First-principles data

PET-MAD-S 1.6 (machine-learned potential) gives ordered Mg₀.₂Zn₀.₈S [R3m, No. 160] (at a pressure of 8 GPa) a mean atomic volume of 18.4 Å3/atom. rev-vdW-DF2 gives MnZrO₂Br₂ [Pmm2, No. 25] a cell length a of 3.611 Å, a lattice parameter b of 3.982 Å, a c lattice constant of 8.591 Å, a density ρ of 4.543 g/cm^3 and an average nearest-neighbor distance of 2.270 Å. PBEsol gives Ru₃Ga₄ [C2/m, No. 12] (+0.5% equibiaxial strain in (100)) a mean atomic volume of 16.2 Å3/atom. PBEsol predicts that LiMnAs [P4/nmm, No. 129] has a maximum site-projected spin moment of 2.931 Bohr magnetons. Experiment gives it an ordered moment of 3.72 μB (for Mn, at 1.6 K, by neutron diffraction, on a powder). PBEsol predicts that CuVSSe [Pmm2, No. 25] has a mean atomic volume of 19.4 Å3/atom. LDA gives CaMn₂PAs [P3m1, No. 156] (at a pressure of 4 GPa) a mean atomic volume of 16.2 Å3/atom. r2SCAN gives NbMo₃Se₈ [P-6m2, No. 187] (remark: doubtful: it includes the strain energy of another functional's geometry) an E_f of -0.78 eV/atom. PBE predicts that HgZn₂Sn₃P₆ [P-4m2, No. 115] (+1% equibiaxial strain in (110)) has a strain-induced change in total energy of 1.190 meV/atom and a mean in-plane stress σ_∥ (positive = tensile) of 0.870 GPa.